Simulation summary

Compound	Symmetry	System	Functional	Remark	Result	lab value
F	Fmmm	at 6 GPa	PBE0	-	calculated direct band gap 6.050 eV	-
C5H4Br2OS2	C2/c	-	DD-r2SCANH+SOC	-	calculated direct band gap 4.673 eV	-
Hg3ZnSe3Te	Pm	on the lattice of Cd3ZnSe3Te	HISS	-	calculated direct band gap 0.671 eV	-
BeHg₂SSe₂	Cmc2₁, no. 36	-	r2SCAN meta-GGA	-	calculated direct band gap 0.742 eV	-
C4H6N2Te2Ge	Pmmn	at 2 GPa	rVV10	doubtful: the cell isn't fully relaxed	calculated direct band gap 1.891 eV	-
CCl₃F₃Si	C2/m, no. 12	uniaxial ε_[100] = +2.4%, ε⊥ = 0	rVV10	-	calculated direct band gap 5.780 eV	-
ordered Mg₀.₅Zn₀.₅GaAlO₄	Imm2, no. 44	-0.5% (001) biaxial strain	HSE06 hybrid DFT	-	calculated direct band gap 5.510 eV; 50th-percentile optical transition energy 13.62 eV; strain energy Es 0.434 meV per atom; mean in-plane stress σ∥ (positive = tensile) -1.295 GPa	-
ordered Ga₀.₅Al₀.₅As	P-4m2, no. 115	under +3.6% shear between [100] and [001]	GW (G0W0 from PBE)	-	calculated direct band gap 1.654 eV	-
AgCl₆Rb₂Rh	Fm-3m, no. 225	-	HSE06 hybrid DFT	-	calculated direct band gap 2.345 eV; harmonic mean of the directional hole effective masses 2.750 m0	-
zinc aluminum selenide (ZnAl₂Se₄)	R-3m, no. 166	+3% (0001) biaxial strain	DD-r2SCANH	-	calculated direct band gap 2.413 eV	ZnAl2Se4 (I-4): band gap = 3.52 eV (at 13 K, by optical spectroscopy, on a single crystal)
Ga₃SbSe₄Te₂	Cm, no. 8	[100] axis strained uniaxially by +1.6%	GW (G0W0 from PBEsol)	-	calculated direct band gap 1.820 eV	-
BiK₄Na₂Sb	P-6m2, no. 187	-	HSE06 hybrid DFT	-	calculated direct band gap 0.597 eV	-
Cd₃PbS₃Se	R3m, no. 160	under 2 GPa pressure	DFT (PBEsol)	-	calculated direct band gap 1.005 eV	-
cubic ZrO2	Fm-3m	-	HSE06 hybrid DFT	-	calculated direct band gap 5.433 eV; relative energy vs. the Pbcn polymorph 21.96 meV per atom	ZrO2 (monoclinic, P21/c): smallest direct gap = 5.3 eV (electron energy loss spectroscopy)
α-soda ash	-	-1.5% (0001) biaxial strain	BEEF-vdW	-	calculated direct band gap 3.339 eV	-
Ag₂HgSSnTe₃	Cm, no. 8	-1.6% (010) biaxial strain	GW (G0W0 from r2SCAN)	doubtful	calculated direct band gap 0.336 eV	-
AgAlS2O8	C2/m	-	HSE06 hybrid DFT	-	calculated direct band gap 5.869 eV; 50th-percentile optical transition energy 14.68 eV	-
Al₂GeSe	I-42d, no. 122	under 4 GPa pressure	HSE06 hybrid DFT	-	calculated direct band gap 1.944 eV	-
HgS₂TeZn₂	Cm, no. 8	using the Cd₂HgS₂Te cell parameters	CAM-B3LYP	-	calculated direct band gap 3.423 eV	-
BiK₂Na	P6₃/mmc, no. 194	-	B3LYP	-	calculated direct band gap 0.863 eV	-
Sn4S6SeTe	R3m	+3.6% shear strain between [11-20] and [0001]	HSE06 hybrid DFT	-	calculated direct band gap 0.968 eV; strain energy Es 2.589 meV per atom; shear stress 0.908 GPa	-
Rb2K2ZnBi2	R-3m	on the lattice of Cs2K2ZnBi2	DFT (PBEsol)	-	calculated direct band gap 0.531 eV	-
N₃NbSr₃	Cmcm, no. 63	using the Ca₃NbN₃ cell parameters	HSE06 hybrid DFT	-	calculated direct band gap 1.931 eV	-
ordered Ga₀.₇₅Al₀.₂₅P₀.₅As₀.₅	Fmm2, no. 42	-	DFT (PBEsol)	-	calculated direct band gap 1.255 eV	-